Computed values

HfNiGeSi in Pmn2$_1$, #31, (010) biaxial strain, ε = +2.4% by PBEsol => volume 15 Å3/atom
YGe$_2$NbO$_8$ in I$\bar{4}$, #82 by HSE06@PBE => calculated band gap 4.9 eV
strontium hafnium iron oxide Sr$_2$HfFeO$_6$ in Fm$\bar{3}$m, #225 by TPSS => density of electronic states g(E) within roughly 0.2 eV on either side of the Fermi level 0.385 states/eV per atom, spin polarization near E$_F$ -100 %, largest local spin magnetic moment μ$_{spin}$ 1.644 μB
MgGeO$_2$ in P4mm, #99 by rev-vdW-DF2 => a 3.774 Å, c 4.363 Å, D$_{calc}$ 3.445 g/cm3, average nearest-neighbour interatomic distance 2.001 Å, shortest Mg nearest-neighbour distance 1.968 Å, longest Mg–X distance (X = first-shell neighbor) 1.968 Å
tantalum niobium oxide TaNbO$_5$ in Pmn2$_1$, #31, +3% strain applied along the [001] axis by HSE06@PBE => calculated band gap 4.0 eV
θ-TaN in P$\bar{6}$m2, #187, (0001) biaxial strain, ε = +1.5% by PBE => density of electronic states g(E) within roughly 0.2 eV on either side of the Fermi level 0.036 states/eV per atom
Pt$_6$GeSi$_2$ in P$\bar{6}$, #174, (0001) biaxial strain, ε = -1.5% by r2SCAN => volume 15 Å3/atom
silver copper chloride AgCuCl$_2$ in P3m1, #156, under biaxial strain of +2.4% in the (0001) plane, other dimensions fixed by PBE => average nearest-neighbour interatomic distance 2.428 Å, shortest Cl nearest-neighbour distance 2.337 Å, longest Cl–X distance (X = first-shell neighbor) 2.599 Å
TaSi$_3$Ge$_4$ in P$\bar{4}$3m, #215 by LDA => lowest Γ-point phonon frequency excluding acoustic modes (imaginary reported as negative) 55.95 cm^-1
Mn$_2$PAs in Pmn2$_1$, #31, (001) biaxial strain, ε = +3% by MACE-MPA-0 (machine-learned potential) => strain energy per atom 13.77 meV per atom, average in-plane stress (tensile positive) 5.239 GPa
Ag$_2$AuSn intermetallic in F$\bar{4}$3m, #216 by PET-MAD-S 1.6 (machine-learned potential) => formation energy from the elements 0.0 eV atom⁻¹
SnGe2Se3 in I4/mmm by PBE => volume 25 Å3/atom
Mo$_2$SeS$_3$, two-dimensional (2D) nanosheet, biaxial in-plane strain ε = -0.8% by GFN1-xTB (tight binding) => m$_e$* 0.56 m0
NbSi$_3$C$_2$Ge$_2$ in Amm2, #38 by r2SCAN => formation energy from the elements 0.3 eV atom⁻¹
hafnium niobium chromium nitride Hf$_3$Nb$_3$CrN$_7$ in Cm, #8 by LDA => shortest Cr nearest-neighbour distance 1.974 Å, longest Cr–X distance (X = first-shell neighbor) 2.232 Å
In3GaP4 in Cm by HSE06 => calculated band gap 1.6 eV; vs experimental value: In0.75Ga0.25P (P63mc): band gap = 1.6 eV (nanostructure, 10 K, photoluminescence assigned to band-to-band emission)
strontium tin sulfide SrSnS$_3$ in P6$_3$mc, #186 by HSE06 => calculated E$_g$^dir 1.184 eV
CoW$_2$Ge$_3$Si$_3$ in I4mm, #107 by MS2 => density of electronic states g(E) within roughly 0.2 eV on either side of the Fermi level 0.184 states/eV per atom
WMo3S6Se2 in Pm by PBE+D3(BJ) => formation energy from the elements -0.9 eV atom⁻¹
cadmium cobalt oxide CdCoO$_2$ in R3m, #160 by LDA (remark: not the ground state) => magnetic moment 0.7 μB per atom
magnesium zinc oxide MgZn$_3$O$_4$ in Cm, #8, under +5.4% shear between [010] and [100] by mBJ => calculated band gap 3.1 eV; vs experimental value: MgZn3O4 (alloy, P63mc): band gap = 3.83 eV (film, optical absorption)
Li2PbSn in P4/mmm, +1.5% uniaxial strain along [110] by rVV10 (remark: doubtful: the k-mesh, or the interpolation on it, may be too coarse) => density of electronic states g(E) within roughly 0.2 eV on either side of the Fermi level 0.401 states/eV per atom, average v$_F$ 9.904 10⁵ m/s
Ga$_5$Al$_2$P$_2$As$_5$ in R3m, #160, -1.5% strain applied along the [1$\bar{1}$00] axis by PET-MAD-S 1.6+D3(BJ) (machine-learned potential) => strain energy per atom 1.806 meV per atom, σ (uniaxial, tension positive) -1.727 GPa
gallium aluminum arsenide GaAl$_2$As$_3$ in P3m1, #156 by PET-MAD-S 1.6 (machine-learned potential) => polycrystalline shear modulus in the Voigt-Reuss-Hill approximation 39.92 GPa, VRH Young's modulus 100.0 GPa
Ga2PAs in Cm by GFN1-xTB (tight binding) => volume 24 Å3/atom
TiZrPTe2, sheet, +1.2% uniaxial strain in its plane, at right angles to a shortest lattice vector by PBE => work function 5.0 eV
Ge$_3$Si$_3$N$_8$ in Imm2, #44 by PBEsol => calculated band gap 2.1 eV
strontium zirconium tin oxide Sr$_2$ZrSnO$_6$ in I4/m, #87, under uniaxial strain of +1.6% in the [001] direction, other dimensions fixed by HSE06@PBE => calculated band gap 5.9 eV
cubic ScN by optB86b-vdW (remark: without LO-TO splitting) => maximum zone-center phonon frequency (no LO-TO splitting) 304 cm^-1; vs experimental value: ScN (Fm-3m): highest zone-centre phonon = 340.7 cm⁻¹ (film, spectroscopic ellipsometry)
GeSc$_2$Se$_2$Te$_2$ in I$\bar{4}$m2, #119, +1% strain applied along the [100] axis by PBEsol => c 11.42 Å, D$_{calc}$ 5.295 g/cm3, average nearest-neighbour interatomic distance 2.770 Å, shortest Ge nearest-neighbour distance 2.798 Å, longest Ge–X distance (X = first-shell neighbor) 2.902 Å, strain averaged over the two transverse directions -0.110 %
tantalum vanadium molybdenum phosphide Ta$_2$VMoP$_4$ in Pm, #6 by PBE => volume 15 Å3/atom
monoclinic LaTaO$_4$ in P2$_1$/c, #14, +0.5% strain applied along the [010] axis by r2SCAN => longest O–X distance (X = first-shell neighbor) 2.050 Å, strain averaged over the two transverse directions -0.149 %